Within PBE, a tin substitutional on aluminum (site 2 of 3) in rhombohedral ordered Al1.5Ga0.5O3 in R3, no. 146 (substitution level 1/12) is found to have a substitution energy of 6.6 eV.

Within PBE, the (0 1 0) facet of orthorhombic ordered Zr0.5Ti0.5Si in Pmc21, no. 26 (15.4 Å thick film) is found to have a work function of 3.7 eV.

Within PBE, Cl substituting for B in Co2B in I4/mcm (1 in 8) is found to have a lattice constant a of 5.027 Å, a lattice constant c of 4.347 Å, a mean distance from the doped site to its 10 nearest neighbours of 2.304 Å and a change in volume per atom of 4.677 %.

Within PET-OMAD-S (machine-learned potential), the neutral tungsten vacancy in cubic Ta7W in Im-3m, no. 229 (Ta-rich case, periodic cell with 32 atoms) is found to have a formation energy of 3.1 eV.

A (0001) film of Ni2In3 (about 11 Å thick, with Ag for the outermost In) was studied in PBEsol, where its calculated band gap equals 0.0 eV.

Within PBEsol, the (0 1 0) facet of monoclinic Ir3Rh in C2/m, no. 12 (8.1 Å thick film) is found to have a density of states within about 0.2 eV of the Fermi level of 1.284 states/eV per atom.

A germanium substitutional on phosphorus (4-fold site) in orthorhombic WP2 in Cmc21, no. 36 (substitution level 1/24) was studied in PBEsol, where its lattice constant a equals 3.152 Å, its lattice constant b equals 11.17 Å, its lattice constant c equals 4.966 Å, its mean distance from the doped site to its nearest neighbour equals 2.270 Å and its change in volume per atom equals 0.632 %.

A neutral Mo-on-Te antisite in Mo2S3Te in P3m1 (24-atom cell, from the pure elements) was studied in LDA (remark: doubtful: it includes the strain energy of another functional's geometry), where its formation energy equals 4.3 eV.

Within HSE06, a nanosheet of Hf4P2SeS3Cl2 (remark: doubtful) is found to have an electron affinity of 4.9 eV.

Within PBEsol, a zirconium substitutional on niobium in rhombohedral TaNbCN in R3m, no. 160 (substitution level 1/7) is found to have a substitution energy of -1.2 eV.

A (100)-oriented slab of Ga2O3 (thickness ≈ 12 Å) was studied in LDA, where its calculated smallest direct gap equals 2.183 eV.

The (100) surface of SnP in I4mm (11.5 Å film) was studied in PBEsol, where its density of states within about 0.2 eV of the Fermi level equals 0.325 states/eV per atom.

Within BLYP+D3(BJ), the (1 0 0) facet of orthorhombic GaAl2P3 in Imm2, no. 44 (3.9 Å thick film) is found to have an electron affinity of 3.2 eV.

MoSSe in P3m1 was studied in r²SCAN+rVV10, where its calculated widest gap near the Fermi level equals 0.674 eV and its calculated gap between filled and empty levels equals 0.674 eV. As measured, MoSSe (P3m1) has a band gap of 1.96 eV (film, 1 layer, 13 K, scanning tunnelling spectroscopy).

Within rev-vdW-DF2, the (11-20) facet of rhombohedral ordered PbS0.5Se0.5 in R-3m, no. 166 (8.5 Å thick film) is found to have an electron affinity of 3.7 eV.

chalcopyrite LiGaTe2 was studied in PBEsol, where its mean electronic relative permittivity equals 7.577 and its long-wavelength refractive index (mean over directions) equals 2.753.

Within RPBE, the (11-20) facet of WZ AlAs (8.1 Å thick film) (remark: doubtful: it includes the strain energy of another functional's geometry) is found to have a surface energy of 0.6 J/m².

Within PBEsol, triclinic B3C6P2N in P1, no. 1 is found to have a mean distance from P to its 4 nearest neighbours of 1.818 Å.

The (0 1 0) facet of monoclinic Ga2S3 (12.8 Å thick film) was studied in HSE06@PBE, where its calculated band gap equals 2.8 eV. Measurements on bulk Ga2S3 (Cc) find a band gap of 2.8 eV.

Within PBE, a nanosheet of monoclinic HfVS4 in C2/m, no. 12 (2 layers thick) is found to have a work function of 5.9 eV.

monoclinic GaAl3PSb2As in Pm, no. 6 was studied in PBE (remark: doubtful: the gap is so narrow that the bands may be inverted), where its electron effective mass equals 0.11 electron masses.

monoclinic ZrTaNbN3 in Cm, no. 8 was studied in MACE-MPA-0 (machine-learned potential), where its formation energy equals -1.3 eV per atom.

A silicon substitutional on aluminum in tetragonal ordered AlSb0.5As0.5 in P-4m2, no. 115 (substitution level 1/16) was studied in PBEsol, where its substitution energy equals 1.5 eV.

A titanium substitutional on hafnium in trigonal HfTaNbC3 in P3m1, no. 156 (substitution level 1/4) was studied in PBE, where its density of states within about 0.4 eV of the Fermi level equals 0.308 states/eV per atom.